formula	space group	functional	calculated band gap [eV]	observed
ZnMoO$_4$	I$\bar{4}$	r2SCAN meta-GGA	4.86	ZnMoO4 (P2/c): optical gap = 3.17 eV (at an unstated temperature, by optical absorption, on a powder of microcrystals)